Computed values

Ge2SSe [P3m1], neutral Se vacancy (site 3 of 3), 48-atom cell / r²SCAN / calculated widest gap near the Fermi level 0.312 eV / calculated gap between filled and empty levels 0.312 eV [measured: undoped Ge2SSe (alloy, Pnma): band gap 1.38 eV (polarised absorption and photoreflectance)]
Ti5VPb2O [Cm] / r²SCAN-L / density of states within about 0.4 eV of the Fermi level 0.911 states/eV per atom
Ni6InSb [P-6m2] / LDA / density of states within about 0.4 eV of the Fermi level 0.904 states/eV per atom
MgBePb2P4 [I-4] / SG4 / volume 23 Å³ per atom
Ca5Zn4Ge [P4/mmm], (110) surface, 10.1 Å film / HSE (remark: doubtful: it includes the strain energy of another functional's geometry) / surface energy 0.7 J/m²
Sc2TaNbO8 [P2] / r²SCAN / onset of strong absorption (10 per μm) 4.288 eV / reflectance at 589 nm 15.81 % / refractive index at 589 nm 2.321 / extinction coefficient at 589 nm 0.000 / refractive index at 193 nm 2.334 / extinction coefficient at 193 nm 1.558
MgAu6Ge [P4/mmm], Sn_Ge defect, 1 in every 4 substituted / r²SCAN+SOC / density of states within about 0.4 eV of the Fermi level 0.351 states/eV per atom
BaPdAg2In4 [R-3m], (10-10) slab, film thickness 6.7 Å / r²SCAN+SOC (remark: doubtful: it includes the strain energy of another functional's geometry) / surface energy 0.8 J/m²